First-principles data

1. NaNCO [R3m], +2% biaxial strain in the (0001) plane, other dimensions held: r2SCAN meta-GGA nearest-neighbor distance averaged over all atoms 1.511 Å, shortest bond length from N to its first coordination sphere 1.187 Å, first-shell N bond distance (max.) 1.187 Å
2. rock salt BaS, (001)-plane biaxial strain: -2%: GGA-PBE average volume per atom 33.0 Å³ per atom; vs observed: unstrained BaS (Fm-3m): volume = 32.58 Å³/atom (diffraction)
3. Ag2In [#166]: r2SCAN meta-GGA (remark: doubtful) average DOS within approximately ±0.2 eV of the Fermi level 0.302 states/eV per atom
4. Mo3Ag [#223]: GGA-PBE computed electronic band gap 0.00 eV
5. half-Heusler LiZnAs, at p = 12 GPa: GGA-PBEsol average volume per atom 14.7 Å³ per atom
6. AgPt [P4/mmm]: LAK average volume per atom 17.5 Å³ per atom
7. Ta2VN3 [P-62m]: r2SCAN meta-GGA computed electronic band gap 0.00 eV
8. VW [Pm-3m]: GGA-PBEsol bulk modulus B0 265 GPa
9. Li3Sb [#225], at p = 3 GPa: r2SCAN meta-GGA (remark: doubtful) computed min. direct gap 3.319 eV; vs observed: Li3Sb (Fm-3m): smallest direct gap = 3.1 eV (film, optical)
10. GaInN2 [#115]: GGA-PBEsol ρ_calc 6.616 g cm⁻³, nearest-neighbor distance averaged over all atoms 2.015 Å, unit-cell parameter a 3.339 Å, c 4.786 Å, avg. NN distance at the In site (4 neighbors) 2.141 Å
11. IrRhAl2 [#123]: GGA-PBE lowest zone-centre optic mode frequency (negative when imaginary) 129.2 cm^-1
12. wurtzite ZnS, (0001)-plane biaxial strain: +2.25%: Stillinger-Weber (force field) lowest zone-centre optic mode frequency (negative when imaginary) 88.68 cm^-1
13. TaNbC [#156]: r2SCAN meta-GGA basal-plane ρλ 25.98 10⁻¹⁶ Ω m², bulk resistivity × MFP, c direction 21.73 10⁻¹⁶ Ω m²
14. fcc Ag, (001)-plane biaxial strain: -1%: GGA-PBEsol phonon contribution to the basal-plane electrical resistivity at 300 K 1.615 μΩ-cm, c-axis resistivity due to electron-phonon scattering at 300 K 1.621 μΩ-cm, e-ph coupling constant 0.120, electron mean free path at 300 K 53.23 nm; vs observed: unstrained Ag (Fm-3m): resistivity = 1.6 μΩ cm (bulk), electron–phonon coupling constant = 0.13 (recommended thermodynamic lambda); unstrained Ag (fcc, Fm-3m): resistivity = 1.62 μΩ cm (293 K)
15. α-GeTe [R3m], -3% biaxial strain in the (0001) plane: GGA-PBE computed min. direct gap 0.641 eV
16. Ga2AlN3 [#119], (001)-plane biaxial strain: +1%: HSE06 hybrid DFT computed electronic band gap 3.72 eV; vs observed: Ga2AlN3 (alloy, P63mc): band gap = 4.09 eV (film, photoluminescence peak)
17. 3R-YCuO2: PBE0 computed electronic band gap 4.64 eV; vs observed: YCuO2 (phase not stated): optical gap = 3.5 eV
18. ScGa2AlN4 [#111]: GGA-PBEsol (remark: without LO-TO splitting) highest-frequency Γ mode without LO–TO splitting 692 cm^-1
19. rock salt LiI, (001)-plane biaxial strain: +1.5%: GGA-PBE (remark: doubtful: the result may owe much to the strain of another method's geometry) electron band mass 0.58 m_0
20. rock salt MgS, (001)-plane biaxial strain: -1%: GW (G0W0@PBE) computed min. direct gap 5.358 eV
21. NiAgAl [#107], keeping the NiCuAl lattice: GGA-PBEsol basal-plane ρλ 6.847 10⁻¹⁶ Ω m², bulk resistivity × MFP, c direction 8.646 10⁻¹⁶ Ω m²
22. LaInGe [#194]: GGA-PBEsol average DOS within approximately ±0.2 eV of the Fermi level 0.313 states/eV per atom, VRH shear modulus G 33.34 GPa, VRH-averaged elastic modulus E 85.29 GPa, orientationally averaged unscreened plasma frequency 2.886 eV, ωp (basal plane) 3.023 eV, ħω_p,c 2.591 eV
23. cubic Li3Bi: GGA-PBEsol bulk modulus B0 30 GPa
24. Ti2Cd [#139]: r2SCAN meta-GGA (remark: without LO-TO splitting) highest-frequency Γ mode without LO–TO splitting 281 cm^-1
25. AlBP2 [#160]: GGA-PBEsol (remark: without LO-TO splitting) highest-frequency Γ mode without LO–TO splitting 706 cm^-1
26. Mg2Si [#225], ε_[111] = +2%, uniaxial: GGA-PBEsol VRH shear modulus G 45.32 GPa, VRH-averaged elastic modulus E 105.9 GPa, strain energy per atom 2.751 meV per atom, uniaxial tensile stress (negative in compression) 2.057 GPa, VRH Poisson's ratio 0.168, polycrystalline longitudinal sound velocity 7.561 km/s; vs observed: unstrained Mg2Si (Fm-3m): shear modulus = 47.6 GPa (Voigt average from measured stiffnesses), Young's modulus = 117 GPa, Poisson's ratio = 0.18
27. Li [#229], (001)-plane biaxial strain: -1.6%: rev-vdW-DF2 average volume per atom 20.4 Å³ per atom; vs observed: unstrained Li (Im-3m): volume = 21.61 Å³/atom (293 K, diffraction)
28. Hg2SSe [#156]: DFT-LDA bulk modulus B0 61 GPa
29. B2 CsCl, at p = 1.5 GPa: GGA-PBEsol VRH shear modulus G 14.60 GPa, VRH-averaged elastic modulus E 36.95 GPa, single-crystal elastic constant C11 46.21 GPa, single-crystal elastic constant C12 16.28 GPa, single-crystal elastic constant C44 14.36 GPa; vs observed: CsCl (B2, Pm-3m) at ambient pressure: C11 = 36.8 GPa (single crystal, 298 K); CsCl (CsCl structure, Pm-3m) at ambient pressure: C12 = 9.2 GPa (single crystal, 298 K, adiabatic, ultrasonic); CsCl (CsCl type, Pm-3m) at ambient pressure: C44 = 8 GPa (298 K); CsCl (Pm-3m) at ambient pressure: shear modulus = 10.1 GPa (298 K, Hill average of single-crystal elastic constants, ultrasonic); CsCl (cubic, Pm-3m) at ambient pressure: Young's modulus = 25 GPa (polycrystal, 293 K)
30. O3-NaScO2, (0001)-plane biaxial strain: +1%: GGA-PBE (remark: doubtful) reciprocal of the direction-averaged inverse hole effective mass 0.998 m_0
31. CdAs2O6 [P-31m], at 6 GPa: GGA-PBEsol unit-cell parameter a 4.862 Å, c 4.763 Å, ρ_calc 6.101 g cm⁻³, nearest-neighbor distance averaged over all atoms 1.894 Å, shortest bond length from Cd to its first coordination sphere 2.267 Å, first-shell Cd bond distance (max.) 2.267 Å; vs observed: CdAs2O6 (P-31m) at ambient pressure: a = 4.827, c = 4.866 Å (293 K, diffraction)
32. RuRh [R-3m]: GGA-PBEsol resistivity ρ at 300 K 6.0 μΩ-cm